Computed values

SnGeSiN4 (space group Cm), neutral Ge vacancy (6-fold site), 28-atom cell / DFT (LDA) (remark: doubtful: the moment doesn't fit the electron count, so bands are partly filled on this k-mesh) / total spin magnetic moment of the cell: 3.816 Bohr magnetons / maximum site-projected spin moment: 0.210 Bohr magnetons
In3GaTe2Se2 (space group C2, #5), (100) surface, 12.2 Å slab / DFT-PBEsol (remark: doubtful: the cells may differ in a second way, such as a distortion that only some of them made, so their differences needn't come from the stated change) / ionisation energy: 4.8 eV
ZrMnAuIn (space group P4mm, #99), (110) surface, 4.9 Å slab / DFT-PBE / density of electronic states g(E) within roughly 0.2 eV on either side of the Fermi level: 0.792 states/eV per atom / spin polarisation in the vicinity of the Fermi level: -37.59 % / maximum site-projected spin moment: 3.356 Bohr magnetons
CdHgSeTe (space group R3m, #160), Br substitutional on Se, site fraction 1/7 / SevenNet-0 (machine-learned potential) / substitution energy: -0.7 eV
BN (boron nitride) (space group P-6m2, #187), two-dimensional structure, 1 monolayer / DFT (LDA) / formation enthalpy: -1.5 eV per atom
M'-yttrium tantalate / DFT (LDA) / lattice constant a: 5.073 Å / unit-cell parameter b: 5.354 Å / unit-cell edge length c: 5.248 Å / density ρ: 7.832 g cm⁻³ / mean NN distance: 1.969 Å / lattice angle β of the conventional cell: 96.61 deg [measured: a = 5.11, c = 5.292 Å (XRD, on the paper's own axes); YTaO4 (M' monoclinic, P2/c): density 7.55 g/cm³ (lightly doped phosphor)]
InGa4P3As2 (space group Cm, #8), (010) surface, 5.9 Å slab / DFT-PBEsol / computed energy gap: 0.3 eV
InGa2N3 (space group P6_3mc, #186) / r2SCANh / computed widest band gap in the vicinity of the Fermi level: 1.647 eV / computed energy gap between occupied and unoccupied states: 1.647 eV
Sb4Se3Te3 (space group C2/m, #12) / revPBE (remark: doubtful: it includes the strain energy of another functional's geometry) / formation enthalpy: -0.2 eV per atom
Nb2Mn (space group P-3m1, #164), (0001) surface, 5.7 Å slab / DFT (LDA) (remark: doubtful) / work function: 3.8 eV
Sn3H, two-dimensional structure / MS2 / density of electronic states g(E) within roughly 0.2 eV on either side of the Fermi level: 0.020 states/eV per atom
WMoIn2As2 (space group C2/m, #12), (100) surface, 9.3 Å slab / RPBE / density of electronic states g(E) within roughly 0.2 eV on either side of the Fermi level: 0.744 states/eV per atom
InGaO3 (space group R-3, #148), (0001) surface, 9.4 Å slab / DFT-PBE / ionisation energy: 6.4 eV
PdNiGe2 (space group Pmm2) / DFT-r2SCAN / density of electronic states g(E) within roughly 0.2 eV on either side of the Fermi level: 0.287 states/eV per atom / mean Fermi velocity ⟨vF⟩: 6.555 10⁵ m/s
InBTeF4 (space group F-43m, #216), (110) surface, 5.4 Å slab / r2SCAN+SOC (remark: doubtful: the cells may differ in a second way, such as a distortion that only some of them made, so their differences needn't come from the stated change) / CBM depth below vacuum: 7.3 eV
W4BO (space group I-4m2), (100) surface, 8.7 Å film / DFT-PBE / mean NN distance: 2.121 Å / slab thickness between the outermost nuclei: 7.529 Å / min. internuclear distance: 2.001 Å
Sc2TaNbO8 (space group Immm), (001) surface, 3.4 Å film / MACE-MPA-0+D3(BJ) (machine-learned potential) / γ_surf: 1.2 J/m²
SrCaMg2O8 (space group P-1, #2) / PBE0@PBE / computed energy gap: 6.1 eV
TiGe2O6 (space group C2, #5), (001) surface, 5.9 Å slab / MS2 / CBM depth below vacuum: 4.8 eV
MoRuGe2 (space group P2_1, #4), (100) surface, 14.7 Å slab / DFT-PBEsol / density of electronic states g(E) within roughly 0.2 eV on either side of the Fermi level: 0.741 states/eV per atom
GeC (germanium carbide) (space group R-3m, #166) / DFT-PBE / lattice constant a: 3.259 Å / unit-cell edge length c: 16.54 Å / density ρ: 5.544 g cm⁻³ / mean NN distance: 1.792 Å / min. internuclear distance: 1.565 Å
Mg3Zn5O8 (space group Amm2), Ni substituting for Zn (site 1 of 3), 10% Ni / DFT (LDA) / total spin magnetic moment of the cell: 2.066 Bohr magnetons / maximum site-projected spin moment: 1.482 Bohr magnetons
MgZn4O5 (space group R3m, #160) / PBEsol+D3(BJ) / incompressibility: 142 GPa
InGaAl2O6 (space group Cm) / DFT-PBEsol / me*: 0.28 m_e
NaKCl2 (space group P4/mmm, #123) / DFT-r2SCAN / lattice constant a: 4.251 Å / unit-cell edge length c: 5.999 Å
PtPdSi2 (space group Pmc2_1, #26), (010) surface, 6.0 Å slab / DFT-PBEsol / work function: 4.9 eV
Ge3Si3C2 (space group P3m1, #156), Sb substitutional on Ge (next to 1 Ge and 3 Si), site fraction 1/12 / DFT-PBE / density of electronic states g(E) within roughly 0.4 eV on either side of the Fermi level: 0.192 states/eV per atom
δ′-dititanium nitride, (001) surface, 6.6 Å slab / SevenNet-l3i5 (machine-learned potential) / γ_surf: 1.6 J/m²
TiNb2TaSi4 (space group Pmm2, #25), neutral Ti vacancy, vs. pure elements, 32 atoms/cell / DFT-PBEsol / formation enthalpy: 2.4 eV
6R-lead(II) iodide, two-dimensional structure, 1 monolayer / PBE+D3(BJ) / hole eff. mass (directional harmonic avg.): 1.139 m_e
AlInGaPSb2 (space group C222_1, #20), (110) surface, 11.5 Å slab / DFT (LDA) (remark: doubtful: it includes the strain energy of another functional's geometry) / γ_surf: 0.7 J/m²
rock salt lead(II) sulfide / DFT-PBEsol / longitudinal wave velocity of the polycrystalline aggregate: 3.641 km/s / transverse sound velocity vt of the polycrystalline aggregate: 2.040 km/s / elastic Debye temperature θD: 228.9 K [measured: longitudinal speed of sound 4080 m/s (cubic, 298 K), transverse speed of sound 1900 m/s (300 K, ultrasonic pulse-echo), Debye temperature 229 K (from elastic constants)]